DFT results

With DFT (r2SCAN), we obtain for TaNiGa (space group P-62m, no. 189) (on the lattice of ZrNiGa) a mean distance to the nearest neighbour of 2.581 Å and a mean distance from the Ta site to its 11 nearest neighbours of 2.831 Å. Calculations on ordered Hf<sub>0.5</sub>Zr<sub>0.5</sub>O<sub>2</sub> (space group Cmmm, no. 65) (+2.25% shear strain between [100] and [001]) with hybrid DFT (HSE06) yield a mean distance to the nearest neighbour of 2.081 Å, a shortest distance from O to its first shell of neighbours of 2.078 Å and a longest distance from O to its first shell of neighbours of 2.105 Å. Calculations on CrMn2Pd (space group Fm-3m) (on the lattice of CrMn2Ni) with DFT (r2SCAN) (remark: doubtful) yield a mean distance to the nearest neighbour of 2.550 Å and a mean distance from the Pd site to its 8 nearest neighbours of 2.550 Å. With DFT-PBEsol, we obtain for NiAgF<sub>4</sub> (space group C2/m, no. 12) (on the lattice of PdAgF4) a mean distance to the nearest neighbour of 1.925 Å and a mean distance from the Ni site to its 6 nearest neighbours of 2.014 Å. With DFT-PBEsol, we obtain for Lu<sub>2</sub>O<sub>2</sub>Cl<sub>5</sub> (space group Cmmm, no. 65) (on the lattice of U2O2Cl5) a mean distance to the nearest neighbour of 2.404 Å and a mean distance from the Lu site to its 2 nearest neighbours of 2.086 Å. Calculations on Fe<sub>3</sub>CoPt<sub>2</sub> (space group P2/m, no. 10) (-3.6% biaxial strain in the (010) plane, other dimensions held) with DFT-PBEsol yield a mean distance to the nearest neighbour of 2.404 Å, a shortest distance from Pt to its first shell of neighbours of 2.521 Å and a longest distance from Pt to its first shell of neighbours of 2.910 Å. Calculations on NdOI (space group P4/nmm, no. 129) (on the lattice of NdOAt) with rVV10 yield a mean distance to the nearest neighbour of 2.739 Å and a mean distance from the I site to its 17 nearest neighbours of 3.950 Å. With DFT (r2SCAN), we obtain for TiTaGaC (space group P-3m1) (on the lattice of HfTaGaC) a mean distance to the nearest neighbour of 2.366 Å and a mean distance from the Ti site to its 3 nearest neighbours of 2.167 Å. With DFT (r2SCAN), we obtain for YFeGa (space group P4/nmm) (+2% biaxial strain in the (110) plane, other dimensions held) a mean distance to the nearest neighbour of 2.579 Å, a shortest distance from Ga to its first shell of neighbours of 2.448 Å and a longest distance from Ga to its first shell of neighbours of 2.448 Å. With r2SCAN+rVV10, we obtain for ordered GeSSe<sub>0.5</sub>Te<sub>0.5</sub> (space group Cm, no. 8) (on the lattice of Sn2S2SeTe) a mean distance to the nearest neighbour of 2.525 Å and a mean distance from the Ge site to its 6 nearest neighbours of 2.955 Å. Calculations on brookite (titanium(IV) oxide) (+3.6% shear strain between [001] and [100]) with DFT (r2SCAN) yield a mean distance to the nearest neighbour of 1.889 Å, a shortest distance from Ti to its first shell of neighbours of 1.863 Å and a longest distance from Ti to its first shell of neighbours of 2.079 Å. With DFT-PBEsol, we obtain for ordered Sn<sub>0.5</sub>Ge<sub>0.5</sub>S<sub>2</sub> (space group P-42c, no. 112) (on the lattice of SnGeSe4) a mean distance to the nearest neighbour of 2.291 Å and a mean distance from the S site to its 2 nearest neighbours of 2.357 Å. With DFT (r2SCAN), we obtain for TiAg<sub>2</sub>Al<sub>5</sub> (space group I4/mmm, no. 139) (on the lattice of TiCo2Al5) a mean distance to the nearest neighbour of 2.621 Å and a mean distance from the Ag site to its 12 nearest neighbours of 2.672 Å. Calculations on Mo3Co4Sn2 (space group P-3m1) (+1.12% shear strain between [1-100] and [0001]) with DFT (r2SCAN) yield a mean distance to the nearest neighbour of 2.619 Å, a shortest distance from Mo to its first shell of neighbours of 2.616 Å and a longest distance from Mo to its first shell of neighbours of 3.086 Å. Calculations on ordered Na<sub>0.5</sub>Li<sub>0.5</sub>PbCl<sub>3</sub> (space group R3, no. 146) (on the lattice of NaLiSn2Cl6) with DFT-PBEsol yield a mean distance to the nearest neighbour of 2.649 Å and a mean distance from the Pb site to its first shell of neighbours of 2.864 Å. With DFT (r2SCAN), we obtain for Ga5AlP2As4 (space group Pmm2) (+5.4% shear strain between [010] and [001]) a mean distance to the nearest neighbour of 2.391 Å, a shortest distance from Ga to its first shell of neighbours of 2.359 Å and a longest distance from Ga to its first shell of neighbours of 2.477 Å. With DFT-PBEsol, we obtain for Eu<sub>2</sub>AuGe (space group Fm-3m, no. 225) (+2.25% shear strain between [001] and [110]) a mean distance to the nearest neighbour of 3.122 Å, a shortest distance from Eu to its first shell of neighbours of 3.121 Å and a longest distance from Eu to its first shell of neighbours of 3.189 Å. Calculations on InCrFCl2 (space group P4/mmm) (spins 120° spiral) with DFT-PBEsol yield a mean distance to the nearest neighbour of 2.436 Å. With HSE06+D3, we obtain for krypton (space group P6<sub>3</sub>/mmc, no. 194) (remark: doubtful: two programs disagree under rVV10) a mean distance to the nearest neighbour of 4.333 Å, a lattice constant a of 4.334 Å, a lattice constant c of 7.075 Å and a mean distance from the Kr site to its 12 nearest neighbours of 4.334 Å. Experiment gives Kr (P63/mmc) a = 4 Å (film, 26 K). Calculations on tetragonal Ca2FeMoO6 (space group P4/mmm) (on the lattice of Sr2FeMoO6) with DFT (r2SCAN) (remark: doubtful) yield a mean distance to the nearest neighbour of 2.114 Å and a mean distance from the Ca site to its 12 nearest neighbours of 2.798 Å. Calculations on Sr<sub>2</sub>CuCrO<sub>3</sub>S (space group Pmmn, no. 59) (spins up-down-up-down) with DFT-PBEsol yield a mean distance to the nearest neighbour of 2.170 Å. With DFT (r2SCAN), we obtain for PdIn<sub>5</sub> (space group P4/mmm, no. 123) (+1.5% uniaxial strain along [110], other dimensions held) a mean distance to the nearest neighbour of 2.841 Å, a shortest distance from In to its first shell of neighbours of 2.799 Å and a longest distance from In to its first shell of neighbours of 3.313 Å. With rev-vdW-DF2, we obtain for NTe (space group Cmcm) (remark: doubtful) a mean distance to the nearest neighbour of 2.004 Å, a lattice constant c of 4.263 Å and a mean distance from the Te site to its 2 nearest neighbours of 2.096 Å. Calculations on Cd5S3Se2 (space group Immm) (+0.75% shear strain between [001] and [100]) with hybrid DFT (HSE06) yield a mean distance to the nearest neighbour of 2.732 Å, a shortest distance from Cd to its first shell of neighbours of 2.714 Å and a longest distance from Cd to its first shell of neighbours of 2.877 Å. With DFT (r2SCAN), we obtain for Pd<sub>10</sub>CdGaAs<sub>2</sub> (space group Pmmm, no. 47) (+1% biaxial strain in the (100) plane, other dimensions held) a mean distance to the nearest neighbour of 2.584 Å, a shortest distance from Cd to its first shell of neighbours of 2.841 Å and a longest distance from Cd to its first shell of neighbours of 2.913 Å. Calculations on TiNiSi<sub>2</sub> (space group Pmmm, no. 47) (on the lattice of TiPtSi2) with DFT-PBEsol yield a mean distance to the nearest neighbour of 2.599 Å and a mean distance from the Ni site to its 12 nearest neighbours of 2.712 Å. Calculations on K2VCl5Br (space group I4mm) (on the lattice of Tl2VCl5Br) with DFT (r2SCAN) yield a mean distance to the nearest neighbour of 2.581 Å and a mean distance from the K site to its 12 nearest neighbours of 3.486 Å. Calculations on PbGe<sub>3</sub>Se<sub>2</sub>Te<sub>2</sub> (space group Fmm2, no. 42) (on the lattice of Sn3PbSe2Te2) with DFT (r2SCAN) yield a mean distance to the nearest neighbour of 2.778 Å and a mean distance from the Ge site to its 6 nearest neighbours of 3.184 Å. Calculations on ordered Ir<sub>2</sub>Si<sub>0.5</sub>Ge<sub>0.5</sub> (space group Pmn2<sub>1</sub>, no. 31) (on the lattice of Co4SiGe) with DFT (r2SCAN) yield a mean distance to the nearest neighbour of 2.317 Å and a mean distance from the Ir site to its 13 nearest neighbours of 2.544 Å. Calculations on Ir<sub>2</sub>Pt<sub>3</sub>Ni<sub>2</sub> (space group R3m, no. 160) (on the lattice of Co2Pt3Ni2) with DFT-PBEsol yield a mean distance to the nearest neighbour of 2.524 Å and a mean distance from the Ir site to its 12 nearest neighbours of 2.622 Å. With DFT (r2SCAN), we obtain for Al<sub>6</sub>AsP<sub>5</sub> (space group Cm, no. 8) (+2% uniaxial strain along [001], other dimensions held) a mean distance to the nearest neighbour of 2.387 Å, a shortest distance from As to its first shell of neighbours of 2.444 Å and a longest distance from As to its first shell of neighbours of 2.464 Å. Calculations on ordered Ga<sub>0.2</sub>In<sub>0.8</sub>As<sub>0.2</sub>Sb<sub>0.8</sub> (space group R3m, no. 160) (+1.5% uniaxial strain along [0001], other dimensions held) with DFT (r2SCAN) yield a mean distance to the nearest neighbour of 2.760 Å, a shortest distance from In to its first shell of neighbours of 2.670 Å and a longest distance from In to its first shell of neighbours of 2.855 Å.